Computed values

At the TPSS level, Hf3ZrO8 (space group I-42m) (remark: doubtful: it includes the strain energy of another functional's geometry) shows an energy relative to the ordered P-4m2 structure of 0.469 meV/atom.

According to DFT (PBEsol), CoPd (space group Pmm2) (FM state) has an a of 2.640 Å, a b of 4.241 Å, a length of lattice vector c of 9.063 Å, a mass per unit volume of 10.82 g/cm³ and a mean nearest-neighbour distance of 2.553 Å.

According to DFT (PBEsol), MoFeB (space group P-62m) (at the lattice parameters of NbFeB) has a mean nearest-neighbour distance of 2.261 Å and a ⟨d_NN⟩ (Mo site, 11-fold coordination) of 2.522 Å.

According to GW (G₀W₀@PBEsol), SiGe (space group Pmm2) (+2.4% biaxial strain in the (001) plane) has a theoretical smallest valence-to-conduction band gap at the same k-point of 0.651 eV.

At the HSE06@PBE level, TlGaTe2 (space group I4/mcm) shows a theoretical smallest valence-to-conduction band gap at the same k-point of 0.920 eV.

Measurements on unstrained CoAl (Pm-3m) find a band gap of 0 eV (metallic, no gap). According to DFT (LDA), CoAl (space group Pm-3m) (at the lattice parameters of RuAl) has a theoretical bandgap of 0.00 eV.

At the DFT (LDA) level, LaPd2Ge2 (space group I4/mmm) (-3% uniaxial deformation along [001]) shows a D(E) averaged from about 0.2 eV below to about 0.2 eV above E_F of 0.525 states/eV per atom.

In experiments on ZnTe (F-43m), the volume is 28.22 Å³/atom (diffraction). According to DFT (PBEsol), ZnTe (space group P6422) has a cell volume per atom of 25.2 Å³/atom.

According to DFT (PBEsol), HfZr2VO8 (space group C222) has a maximum local spin moment of 0.970 μ_B.

At the DFT (LDA) level, CsKMgSe2 (space group P-4m2) shows an orientationally averaged effective hole mass (harmonic average) of 1.247 m_e.

Measurements on unstrained AgCl (cerargyrite, Fm-3m) find a density of 5.56 g/cm³ (given as specific gravity). According to DFT (PBE), chlorargyrite (AgCl) ((110) biaxial strain, ε = -1.5%) has a mass per unit volume of 5.445 g/cm³, a mean nearest-neighbour distance of 2.761 Å, a minimum distance from Ag to its nearest neighbors of 2.761 Å, a longest Ag–X distance (X = first-shell neighbor) of 2.815 Å and a strain along the (110) plane normal of 2.306 %.

According to r²SCANh, SnGe4Se3Te2 (space group R3m) (remark: doubtful) has a theoretical smallest valence-to-conduction band gap at the same k-point of 0.645 eV.